Y3ScO6 (R3)
functional: HSE06+BSE
exciton binding energy (lowest direct state): 0.843 eV
photon energy of the first optically allowed exciton resonance: 5.603 eV
real part of the complex refractive index at 589 nm with excitonic effects: 2.088

Li4Au3Sb (I4/mmm)
functional: DFT (LDA)
mean atomic volume: 15.1 Å^3/atom

Ga2Al3As4Sb (Imm2)
functional: DFT (PBEsol)
longitudinal acoustic velocity (polycrystalline average): 5.132 km/s
transverse elastic wave velocity in the polycrystal: 2.915 km/s
ΘD (elastic): 334.5 K

Ag₂BaGe₃ (No. 191)
functional: optB86b-vdW
electronic density of states near the Fermi level (within about 0.2 eV): 0.436 states/eV per atom

C₂Ni₃ (No. 127), at 6 GPa
functional: DFT (PBEsol)
electronic density of states near the Fermi level (within about 0.2 eV): 0.715 states/eV per atom

stannite-type CuInMn₂Se₄ (No. 121), -1% uniaxial strain along [110]
functional: DFT (r2SCAN)
direction-averaged hole mass mh (harmonic mean): 1.114 m0
max. atomic spin moment ms: 4.350 μ_B
energy relative to the unstrained structure: 0.411 meV per atom
uniaxial stress (tension positive): -0.536 GPa

Sb₄Te₃ (No. 166)
functional: r²SCAN+rVV10
electronic density of states near the Fermi level (within about 0.2 eV): 0.073 states/eV per atom

CoGe₂Ni (No. 11)
functional: DFT (r2SCAN)
mean atomic volume: 12.7 Å^3/atom

MnN₃Sr₃ (No. 176), no spin
functional: vdW-DF-cx
computed E_gap: 0.00 eV

Ag4PbGeSe2Te4 (Cm)
functional: DFT (r2SCAN)
mean atomic volume: 29.2 Å^3/atom

cubic antiperovskite Ca₃GeO, at 3 GPa
functional: LAK
median ħω of optical transitions: 2.381 eV

epsilon-cobalt metal (No. 213), -2.4% biaxial strain in the (001) plane
functional: HISS
computed E_gap: 0.00 eV
expt.: unstrained Co (P63/mmc): band gap 0 eV (a metal, no gap)

As₃BiY₄ (No. 65)
functional: DFT (r2SCAN)
ΔEf: -1.63 eV per atom

tetragonal GeS2 (I-42d)
functional: DFT (r2SCAN)
VRH shear modulus G: 16.30 GPa
Hill-averaged Young's modulus: 39.87 GPa
elastic constant C11: 45.81 GPa
elastic constant C12: -1.28 GPa
elastic constant C13: 24.94 GPa
expt.: GeS2 (amorphous): shear modulus 6.06 GPa (glass, listed for glass transition range), Young's modulus 20 GPa

Co₅Fe (No. 65)
functional: DFT (r2SCAN)
longitudinal acoustic velocity (polycrystalline average): 5.981 km/s
transverse elastic wave velocity in the polycrystal: 3.040 km/s
ΘD (elastic): 456.4 K

C₇H₃F₂N (No. 11)
functional: HSE06+D3(BJ)
mean atomic volume: 11.7 Å^3/atom
expt.: volume 11.80 Å³/atom (172 K, diffraction)

AlBiO₃ (No. 54)
functional: MS1
mean atomic volume: 13.5 Å^3/atom

Ti2PtNiSi2 (R3m)
functional: PET-OMat-S (machine-learned potential)
elastic constant C44: 78.96 GPa
Poisson's ratio (Hill): 0.286
longitudinal acoustic velocity (polycrystalline average): 6.179 km/s
transverse elastic wave velocity in the polycrystal: 3.381 km/s
ΘD (elastic): 447.2 K

AuMgSn₂ (No. 63)
functional: PET-OMat-S (machine-learned potential)
ΔEf: -0.18 eV per atom

Cd₃Mg₂S₃Te₂ (No. 160)
functional: DFT (PBEsol)
lowest q = 0 optical phonon frequency ν_opt (minus sign if imaginary): 23.60 cm^-1

B₂O₆SnTi (No. 148)
functional: DFT (r2SCAN)
remark: doubtful
electron band mass: 2.13 m0

BiCl₆In (No. 148)
functional: vdW-DF-cx
mean atomic volume: 26.4 Å^3/atom

LiNaS₂Zn (No. 156), +0.75% biaxial strain in the (0001) plane
functional: HSE12
computed E_gap: 3.34 eV
expt.: unstrained LiNaS2Zn (alloy, P-3m1): band gap 3.41 eV (UV-Vis transmission)

perovskite strontium molybdenum trioxide (No. 221)
functional: PBEsol+DMFT
computed E_gap: 0.00 eV